DFT results

* TaSi₄C₅ [No. 156], (0001) biaxial strain, ε_∥ = +1.5%, ε_⊥ = 0: r²SCAN mean density of states in a window of roughly ±0.2 eV centred on E_F 0.239 states/eV per atom, strain energy E_s 8.566 meV atom⁻¹, mean biaxial stress (tension positive) 8.075 GPa
* WO2, sheet: GGA-PBE a-axis lattice constant 2.841 angstrom, mean nearest-neighbour (NN) spacing 2.057 angstrom, thickness t measured between outermost atomic centres 2.482 angstrom
* willemite-II Si3N4 [I-43d], -3% biaxial strain in the (111) plane: BLYP V/N 9.6 Å³/atom; vs experiment: unstrained Si3N4 (P63/m): volume 10.39 Å³/atom (150 K, diffraction)
* ordered InTe₀.₁₂₅S₀.₃₇₅Se₀.₅ [No. 156], uniaxial strain ε = -2% along [11̄00]: r²SCAN+D3(BJ) V/N 28.9 Å³/atom
* Ta₂O₅ [No. 59], biaxial ε_∥ = +2.25%, (001) plane: GLLB-SC reciprocal of the direction-averaged inverse hole effective mass 2.327 m_0
* Li₂RhAl [No. 216]: PET-MAD-S 1.6 (machine-learned potential) longitudinal sound velocity v_l (polycrystalline) 5.445 km/s, polycrystalline shear wave velocity 2.921 km/s, θ_D from the mean sound velocity 410.8 K
* SrBi₂O₄, 2D sheet: GGA-PBE reciprocal of the direction-averaged inverse hole effective mass 2.574 m_0
* MoTe2, sheet, -2% uniaxial strain in its plane, at right angles to a shortest lattice vector: LDA (remark: doubtful) mean density of states in a window of roughly ±0.2 eV centred on E_F 0.170 states/eV per atom